DFT results

| crystal | space group | case | method | remark | result | measured |
|---|---|---|---|---|---|---|
| TiNb3Al2C2 | P-3m1, no. 164 | under biaxial strain of +2% in the (0001) plane, other dimensions fixed | optB88-vdW | - | calculated energy band gap 0.00 eV | - |
| CsRbNaScF6 | P4_2/mmc, no. 131 | - | PBE | - | relative energy E_rel (reference: F-43m ordering) -0.788 meV/atom | - |
| CdI2-type MgBr2 | - | +1% equibiaxial strain in (0001) | HSE06@PBE | - | calculated energy band gap 5.41 eV | unstrained MgBr2 (P-3m1): band gap 8.2 eV |
| LuAlO3 | R32 | on the lattice of ScAlO3 | r2SCAN | - | hole effective mass mh* harmonically averaged over directions 1.775 m_e | - |
| NbS2 | - | 2D slab | PET-OMAD-S (machine-learned potential) | - | mean in-plane stiffness (2D Young's modulus) 71.91 N/m | - |
| CuPt-ordered InGaSb2 | R3m | - | MACE-MPA-0 (machine-learned potential) | without LO-TO splitting | highest-frequency Γ mode without LO–TO splitting 194 cm^-1 | - |
| VMoSi4 | Cmmm, no. 65 | - | PET-OMat-S (machine-learned potential) | - | Voigt–Reuss–Hill shear modulus 137.7 GPa; VRH Young's modulus 330.7 GPa | - |
| Sc5AlN6 | C2/m, no. 12 | [100] axis strained uniaxially by +0.75% | r2SCAN | - | calculated minimum direct energy gap 1.062 eV | - |
| WZrS3Se | P3m1, no. 156 | - | PW91 | - | near-Fermi-level density of states (DOS, window half-width ≈ 0.2 eV) 0.279 states/eV per atom | - |
| ordered In0.6Al0.4Sb | Imm2, no. 44 | - | PBEsol | - | atomic volume 32.2 Å^3/atom | - |
| Cs2LiLaF6 | Fm-3m, no. 225 | - | r2SCAN | without LO-TO splitting | highest-frequency Γ mode without LO–TO splitting 439 cm^-1 | - |
| Li2O | Fm-3m, no. 225 | +1.2% equibiaxial strain in (110) | WC | - | lowest optical-branch frequency at the BZ center (negative for an imaginary mode) 413.7 cm^-1 | - |
| Pt7PdGeSi7 | Pm | -0.75% uniaxial strain along [001] | r2SCAN | - | atomic volume 15.2 Å^3/atom | - |
| BiSbS3 | - | 2D slab, both in-plane lattice constants changed by +0.8% | PBE | - | calculated energy band gap 1.17 eV | - |
| In6Se7 | P21/m | +1% uniaxial strain along [100] | PET-OMAD-S (machine-learned potential) | - | atomic volume 25.4 Å^3/atom | unstrained In6Se7 (P21): volume 25.55 Å³/atom (diffraction) |
| Pb4SeS3 | Pm-3m | - | MACE-MPA-0 (machine-learned potential) | - | atomic volume 28.1 Å^3/atom | - |
| Ti3Nb3Al2C4 | P-3m1, no. 164 | +3% equibiaxial strain in (0001) | PBEsol | - | atomic volume 13.3 Å^3/atom | - |
| InAuCuSn | P3m1, no. 156 | - | MACE-MPA-0 (machine-learned potential) | - | lowest optical-branch frequency at the BZ center (negative for an imaginary mode) 73.87 cm^-1 | - |
| Li3Cu2Zn3 | P4mm, no. 99 | - | PBEsol | doubtful: it includes the strain energy of another functional's geometry | ΔEf -0.06 eV atom⁻¹ | - |
| Li4NCl | P-6m2 | - | vdW-DF | doubtful: it includes the strain energy of another functional's geometry | ΔEf -0.80 eV atom⁻¹ | - |
| perovskite KMgF3 | Pm-3m, no. 221 | [110] axis strained uniaxially by +1.5% | PBEsol | - | ρ 3.135 g/cc; mean nearest-neighbour (NN) spacing 2.157 angstrom; shortest bond length from K to its first coordination sphere 2.807 angstrom; maximum first-shell K–neighbour separation r_max 2.860 angstrom; average transverse strain -0.348 % | unstrained KMgF3 (Pm-3m): density 3.2 g/cm³ |
| ordered CoGa0.5Al0.5 | P4/mmm, no. 123 | +2% equibiaxial strain in (110) | PBE+SOC | - | near-Fermi-level density of states (DOS, window half-width ≈ 0.2 eV) 0.563 states/eV per atom; average vF 2.483 10⁵ m/s | - |
| GeSi2C2Sn | Imm2, no. 44 | - | r2SCAN | - | lattice parameter along the a axis 3.207 angstrom; unit-cell edge length b 3.565 angstrom; c-axis length 15.81 angstrom; ρ 4.988 g/cc; mean nearest-neighbour (NN) spacing 2.021 angstrom; shortest bond length from C to its first coordination sphere 1.899 angstrom | - |
| HfMoN2 | P-3m1, no. 164 | - | r2SCAN+rVV10 | doubtful | average vF 3.571 10⁵ m/s | - |